How well do first-principles methods describe Ba2Ni(PO4)2 (P21/c)?

Volume
- calculated, r²SCAN+U: 14.56 Å³/atom
- experiment: 14.42 Å³/atom (diffraction)